As measured, unstrained Ca3BN3 (P4/mmm) has a volume of 14.78 Å³/atom (diffraction). Within PBE+rVV10L, Ca3BN3 [P4/mmm] (-2.4% biaxial strain in the (001) plane) is found to have an atomic volume of 14 Å³/atom. When CsI (Pm-3m) is measured, the volume is 47.62 Å³/atom (diffraction). Within GGA-PBEsol, NaCl-type CsI is found to have an atomic volume of 56 Å³/atom. Measurements on AlLiGe (F-43m) find a volume of 17.81 Å³/atom (293 K, diffraction). Within PW91, AlLiGe [No. 129] is found to have an atomic volume of 19 Å³/atom. As measured, Co3LuB2 (P6/mmm) has a volume of 10.77 Å³/atom (diffraction). Co3LuB2 [No. 191] was studied in GGA-PBEsol, where its atomic volume equals 10 Å³/atom. Within GGA-PBEsol, Cu2MoTi [No. 47] is found to have an atomic volume of 13 Å³/atom. SrMg3O4 [Pm-3m] was studied in GGA-PBEsol, where its atomic volume equals 12 Å³/atom. Experiment gives unstrained ZnS (F-43m) a volume of 19.09 Å³/atom (diffraction). Within GGA-PBE, sphalerite (ZnS) (+3% (001) biaxial strain) is found to have an atomic volume of 21 Å³/atom. As measured, unstrained InP (F-43m) has a volume of 25.41 Å³/atom (diffraction). Within GFN1-xTB (tight binding), ZB InP (-0.75% (111) biaxial strain) is found to have an atomic volume of 26 Å³/atom. As measured, GaP (F-43m) has a volume of 20.24 Å³/atom (diffraction). 3C-GaP was studied in GFN1-xTB (tight binding), where its atomic volume equals 23 Å³/atom. NiRuZrSi2 [No. 119] was studied in GGA-PBEsol, where its atomic volume equals 14 Å³/atom. In experiments on TiB2 (P6/mmm), the volume is 8.59 Å³/atom (diffraction). hexagonal TiB2 was studied in PET-MAD-S 1.6 (machine-learned potential), where its atomic volume equals 9 Å³/atom. BaClI [No. 129] was studied in PET-OMAD-S (machine-learned potential), where its atomic volume equals 34 Å³/atom. Within PET-OMat-S (machine-learned potential), Al3W2 [No. 139] is found to have an atomic volume of 16 Å³/atom. Within rev-vdW-DF2, Sc2LuMg3 [No. 164] (remark: doubtful: the cell isn't fully relaxed) is found to have an atomic volume of 24 Å³/atom. When Na2Te (Fm-3m) is measured, the volume is 32.60 Å³/atom (diffraction). Na2Te [Fm-3m] was studied in r²SCAN, where its atomic volume equals 32 Å³/atom. When NiTa2 (I4/mcm) is measured, the volume is 15.55 Å³/atom (diffraction). CuAl2-type NiTa2 [No. 140] was studied in GGA-PBEsol, where its atomic volume equals 15 Å³/atom.